Calculated properties

With r2SCAN+U, we obtain for NiAlF₆ (P1̄, No. 2) a mass density of 3.92 g cm⁻³.
With HSE06+D3, we obtain for CaHBr (P4/nmm, No. 129) a theoretical VBM–CBM gap of 4.98 eV.
With DFT-PBE, we obtain for Cr₂S₃ (Fddd, No. 70) a ΔEf of -0.69 eV/atom. In experiments on Cr2S3 (phase not stated), the formation enthalpy is -432.3 kJ/mol, or -0.8961 eV/atom (298.15 K).
With r2SCAN+D4, we obtain for (C2NCl3)2(Cl2) (C2/m) a mass density of 1.69 g cm⁻³ and a formation energy with respect to competing phases of 283 meV/atom.
Calculations on TiO₂-II (Pbcn, No. 60) with r2SCANh yield an atomic volume of 10.1 Å^3/atom. Experiment gives TiO2 (P42/mnm) a volume of 10.41 Å³/atom (diffraction).
Calculations on TaSiCl₈ (C2/m, No. 12) with DFT-HSE06 yield a theoretical VBM–CBM gap of 2.29 eV.
With DFT-r2SCAN, we obtain for Ba₂NiSi₂ (Cmcm, No. 63) a mass density of 4.87 g cm⁻³, a formation energy with respect to competing phases of 54 meV/atom and a cohesive energy per atom of 4.10 eV/atom.
Calculations on CrRuBr6 (P2/m) with PBEsol+DMFT at 600 K, paramagnetic yield a maximum DMFT instantaneous local moment √⟨m_z²⟩ of 3.36 μ_B and a largest long-lived local moment along one axis in paramagnetic DMFT of 3.2 μ_B.
Calculations on Ba4MgHgP4 (Cm) with r2SCAN+rVV10 yield a magnetic moment of 0.00 μB/atom.
With r2SCAN+rVV10, we obtain for AgPtBr₅ (P1̄, No. 2) an atomic volume of 27.2 Å^3/atom.
Calculations on Sc₂OsB₂ (P4/mbm, No. 127) with DFT-r2SCAN yield a bulk modulus K of 185 GPa.
With DFT-HSE06, we obtain for CsLi(ClO₄)₂ (C2, No. 5) a theoretical minimum direct band gap of 7.81 eV, a mass density of 2.64 g cm⁻³ and a formation energy with respect to competing phases of 90 meV/atom.